Zr2N [R-3m] by hybrid DFT (HSE06) => calculated band gap 0.00 eV
Ca2MnCr2O8·2H2O [P-1] by hybrid DFT (HSE06) => calculated band gap 2.32 eV
PbAg2GeS4 [Ama2] by DFT (r2SCAN) => calculated band gap 1.72 eV [measured: band gap = 1.82 eV (absorption onset)]
Rh5Y2P2 [P4/mmm] by DFT (r2SCAN) => calculated band gap 0.00 eV
HfPoSe4 [P2/m] by hybrid DFT (HSE06) => calculated band gap 1.70 eV
NbTl2Br4F2 [I4/mmm] by r2SCAN+rVV10 => calculated band gap 1.31 eV
PaBaCsS4 [I4mm] by r2SCAN+rVV10 => calculated band gap 1.76 eV
Fe4Be3Si3O12Se [P2] by hybrid DFT (HSE06) => calculated band gap 3.69 eV